DFT (r2SCAN) predicts that a (010) slab of Li2AuAlAs2 (space group Pna2_1) has a surface energy of 0.54 J/m^2.
r2SCAN+rVV10 gives CdSb2 (space group Pna2_1) a ρ of 5.58 g/cm3, an energy relative to competing phases of 38 meV atom⁻¹ and an energy of cohesion of 2.32 eV atom⁻¹.
hybrid DFT (HSE06) predicts that Ca6SnO8 (space group Fm-3m) has a computed smallest direct band-gap energy Eg,dir of 4.94 eV, a ρ of 3.75 g/cm3 and an energy relative to competing phases of 3 meV atom⁻¹.
GLLB-SC gives SrGa2P2 (space group P2/m) a computed Eg (GLLB-SC) of 1.19 eV.
hybrid DFT (HSE06) gives ZnGa2SnP4 (space group I-42m) (temperature: 300) a HSE06 κph(300 K) along the crystallographic c axis from the Peierls–Boltzmann equation of 49.38 W/(m·K).
r2SCANh predicts that BiCuSe2 (space group R-3m) has a magnetization M of 0.00 μB/atom.
HSEsol gives ordered Cd0.5Zn0.5S2 (space group P2_1/c) a computed VBM–CBM gap of 2.29 eV.
DFT (r2SCAN) gives a (102) slab of CdGaAlSiAs4 (space group P-42_1m) a surface energy of 0.71 J/m^2.
r2SCAN+rVV10 predicts that ordered GeSe0.5S0.5 (space group R3m) (temperature: 300) has a lattice contribution to the thermal conductivity at 300 K, maximized over direction (Boltzmann equation, r2SCAN functional) of 7.25 W/(m·K), a mean κ_lat at 300 K with no phonon–isotope scattering (r2SCAN phonon BTE) of 5.35 W/(m·K), a fractional four-phonon contribution to the inverse lifetime of heat-carrying phonons at 300 K from Boltzmann transport theory at the r2SCAN level of 5.0 %, a phonon mean-free-path at a normalised accumulated thermal conductivity of 0.5 at 300 K (Peierls–Boltzmann equation, r²SCAN) of 29.8 nm, a r2SCAN-BTE κl ∥ a at 300 K of 7.25 W/(m·K) and a lattice contribution to the thermal conductivity along b at 300 K (Boltzmann transport, r2SCAN meta-GGA) of 7.25 W/(m·K).
r2SCAN+U predicts that Cu3HfTa3O11 (space group Cc) has a magnetization M of 0.00 μB/atom.
r2SCAN+rVV10 gives MgIrSbS3 (space group P21) a cell volume per atom of 18.9 Å3/atom.
DFT (r2SCAN) gives PdScTe (space group F-43m) a cell volume per atom of 22.0 Å3/atom.
When Nd2NiO4 (P42/ncm) is measured, the volume is 12.93 Å³/atom (diffraction). r2SCAN+U predicts that Nd2NiO4 (space group P42/ncm) has a cell volume per atom of 13.2 Å3/atom.
r2SCAN+rVV10 predicts that Bi2Nb3Te5 (space group R3m) has a ρ of 8.96 g/cm3, an energy relative to competing phases of 25 meV atom⁻¹ and an energy of cohesion of 4.21 eV atom⁻¹.
DFT (r2SCAN) gives CaTa2O4 (space group Pbcm) a ρ of 8.83 g/cm3, an energy relative to competing phases of 54 meV atom⁻¹ and an energy of cohesion of 7.08 eV atom⁻¹.
DFT (r2SCAN) predicts that Hg2In3 (space group I-43d) has an average interband ε2 from 800 to 2500 nm of 84.1, an average C_abs/V of a small sphere in water (λ = 700–1350 nm) of 1.7 μm² per μm³ and an average C_abs/V of a small sphere in water (λ = 400–700 nm) of 8.8 μm² per μm³.
BSE on r2SCAN gives TaOCl2 (space group C2/m) an O K-edge linear dichroism of 4.79 Mb and a BSE depth of the lowest-energy O K-edge XAS peak below the CBM of 0.1 eV.
DFT (r2SCAN) gives ordered In0.75Al0.25N (space group Cm) a high-frequency dielectric constant ε∞ (r2SCAN) of 6.69.
DFT (r2SCAN) gives K2Hf4Mo3Si3O24 (space group C2) a magnetization M of 0.00 μB/atom.
DFT (r2SCAN) gives La3Co2Ge2H3O (space group Imm2) a magnetization M of 0.00 μB/atom.
r2SCAN+rVV10 predicts that OsW2Te4 (space group P1) has an E_form of -0.09 eV atom⁻¹.
BEEF-vdW against the same mixture relaxed again predicts that HfTi2B6 (space group R-3m) (compare: mixture) has a BEEF-vdW energy relative to the mixture of competing phases of 26 meV atom⁻¹.
DFT (r2SCAN) predicts that Y3Cu2AuTe6 (space group P31m) has a shear modulus G of 23 GPa and an E-modulus of 59 GPa.
r2SCAN+rVV10 gives Au2Al3 (space group P-3m1) a largest plasma energy ħω_p along any direction of 7.01 eV.
DFT (r2SCAN) predicts that a (120) slab of orthorhombic ZnSnN2 (space group Pna2_1) has a surface energy of 1.58 J/m^2.
r2SCAN+U, with HSE06's ε∞ gives Na6Fe3(PO4)4 (space group I-43d) a static relative permittivity of 9.2.
DFT (r2SCAN) gives a (201) slab of ErGa6 (space group P4/nbm) a surface energy of 0.78 J/m^2.
hybrid DFT (HSE06) gives LiAlGeO4 (space group Imma) a magnetization M of 0.00 μB/atom.
DFT (r2SCAN) gives a (118) slab of Cd5OS4 (space group I-4m2) a surface energy of 0.60 J/m^2.
r2SCAN+rVV10, quasi-harmonic to first order gives 2H-LiTaSe2 a mean linear thermal expansion coefficient at 300 K from r2SCAN of 13.1 ppm/°C, a mode-averaged Grüneisen parameter at 300 K calculated with the r²SCAN functional of 1.38, a thermal pressure coefficient αK_T at 300 K calculated with r²SCAN of 2.94 MPa/K, an αa (300 K, r2SCAN) of 8.2 ppm/°C, a r2SCAN b-axis CTE at 300 K of 8.2 ppm/°C and a r²SCAN linear thermal expansion coefficient αc at 300 K of 22.8 ppm/°C.
DFT (r2SCAN) gives Hf4TiSn3O16 (space group P2) a shear modulus G of 86 GPa and an E-modulus of 224 GPa.
hybrid DFT (HSE06) predicts that Na2NiC6 (space group P4/mmm) has a computed smallest direct band-gap energy Eg,dir of 2.98 eV, a ρ of 2.28 g/cm3 and an energy relative to competing phases of 767 meV atom⁻¹.